Computed values

MnIr3 (space group I4/mmm), neutral N interstitial, 32-atom cell | r²SCAN | density of electronic states g(E) within roughly 0.4 eV on either side of the Fermi level 0.821 states/eV per atom | spin polarization near E$_{F}$ -1.42 % | total magnetization of the cell 0.901 μ_B | maximum atom-resolved spin moment 3.489 μ_B
TiGaAl (space group I4$_{1}$/amd, #141), point defect Nb$_{\mathrm{Ti}}$, 1 out of 8 | LDA (remark: doubtful: it includes the strain energy of another functional's geometry) | substitution energy E$_{sub}$ 0.38 eV
ordered GaP$_{0.125}$As$_{0.875}$ (space group Fmm2, #42), point defect Te$_{\mathrm{As}}$ (site 1 of 3), 1 out of 21 | rSCAN | calculated largest energy gap near the Fermi level 1.012 eV | calculated E$_{LUMO}$ − E$_{HOMO}$ 0.000 eV
Y$_{3}$Sc$_{5}$N$_{8}$ (space group Cm, #8), point defect As$_{\mathrm{N}}$ (site 4 of 8), 1 out of 16 | r2SCAN+SOC (remark: doubtful: it includes the strain energy of another functional's geometry) | substitution energy E$_{sub}$ 4.05 eV
MgZr$_{3}$Co$_{2}$ (space group P4/mmm, #123) | EAM (force field) | second-order elastic constant C$_{44}$ 63.15 GPa | Poisson's ratio (Voigt–Reuss–Hill average) 0.343 | speed of sound (longitudinal, polycrystalline) 5.112 km s⁻¹ | speed of sound (shear waves, polycrystal) 2.498 km s⁻¹ | Debye temperature from elastic constants 318.2 K
Ni$_{4}$AgIn (space group F-43m, #216) | PBEsol (remark: not the ground state; doubtful) | cell parameter a 6.757 Å
YCu$_{2}$As$_{2}$ (space group P-3m1, #164) | r²SCAN | density of electronic states g(E) within roughly 0.2 eV on either side of the Fermi level 0.453 states/eV per atom
WPt$_{3}$Ni, slab cut parallel to the (010) plane, thickness ≈ 14 Å, indices referred to the ordered cell, Pd substituted for the outermost Pt | PBEsol | electron work function 4.85 eV
ThIrBi (space group F-43m), (110) surface, 4.8 Å film | PBEsol | electron affinity 3.16 eV
ordered Zr$_{0.5}$Ti$_{0.5}$Si$_{2}$ (space group Pmma, #51), (100)-oriented surface, film thickness 7.2 Å | r²SCAN | density of electronic states g(E) within roughly 0.2 eV on either side of the Fermi level 0.386 states/eV per atom
ZrAg$_{2}$In (space group Fm-3m, #225), (110)-oriented surface, film thickness 4.7 Å | r²SCAN | mean NN distance 2.880 Å | distance between the top and bottom atomic planes of the slab 3.007 Å | smallest interatomic separation 2.829 Å
InGa$_{5}$P$_{3}$As$_{3}$ (space group Pmm2, #25), neutral point defect O$_{\mathrm{i}}$, cell size N$_{atoms}$ = 24 | HSE06 | calculated largest energy gap near the Fermi level 1.752 eV | calculated E$_{LUMO}$ − E$_{HOMO}$ 1.752 eV
ZrTi$_{2}$SiO$_{8}$ (space group Cmmm, #65), neutral point defect Si$_{\mathrm{Zr}}$, vs. pure elements, 48 atoms/cell | r²SCAN | defect formation enthalpy ΔH$_{f}$ 3.04 eV
X1-Lu$_{2}$SiO$_{5}$ | r2SCAN+rVV10 | calculated largest energy gap near the Fermi level 5.226 eV | calculated E$_{LUMO}$ − E$_{HOMO}$ 5.226 eV; vs experiment: Lu2SiO5 (C2/c): optical gap 6.6 eV (8 K)
CaNi2P4 (space group Fddd), (010) surface, 6.9 Å film | HISS | electron work function 3.93 eV
CrB-type ScSi (space group Cmcm, #63), point defect Ru$_{\mathrm{Si}}$, 1 out of 14 | HSE06 (remark: doubtful: it includes the strain energy of another functional's geometry) | substitution energy E$_{sub}$ 1.11 eV
Cr2InS4 (space group I41/amd), Mo substituting for Cr, 1 in 8 | PBEsol | density of electronic states g(E) within roughly 0.4 eV on either side of the Fermi level 0.505 states/eV per atom | spin polarization near E$_{F}$ -11.73 % | total magnetization of the cell 21.66 μ_B | maximum atom-resolved spin moment 2.716 μ_B
Sc$_{4}$GeO$_{8}$ (space group C2/m, #12) | HSE06 | cell parameter a 12.16 Å | cell length b 3.090 Å | length of lattice vector c 9.903 Å | calculated density 4.076 g/cm^3 | mean NN distance 1.965 Å | cell angle beta (conventional cell) 123.6 deg
monoclinic Cu$_{2}$SiS$_{3}$ (space group Cc, #9), point defect Fe$_{\mathrm{Si}}$, 1 out of 6 | HSE06 (remark: doubtful) | calculated largest energy gap near the Fermi level 1.266 eV; vs experiment: undoped Cu2SiS3 (Cc): band gap 2.56 eV (powder)
Rb$_{2}$AgNbS$_{4}$, slab cut parallel to the (010) plane, thickness ≈ 14 Å, Se substituted for the outermost S | HISS+SOC | electron affinity 3.03 eV
CoNi$_{4}$Cu (space group P4/mmm, #123) | PBEsol | net magnetic moment μ 0.61 μB/atom
MgSc4Al5 (space group P4/mmm), (101) surface, 12.5 Å film | LDA | density of electronic states g(E) within roughly 0.2 eV on either side of the Fermi level 0.823 states/eV per atom
LaYO$_{3}$ (space group R-3, #148) | HSE06 | ΔE$_{f}$ -3.57 eV per atom
ZrPt4Hg2Au2 (space group Imm2) | r2SCAN-L | density of electronic states g(E) within roughly 0.4 eV on either side of the Fermi level 0.531 states/eV per atom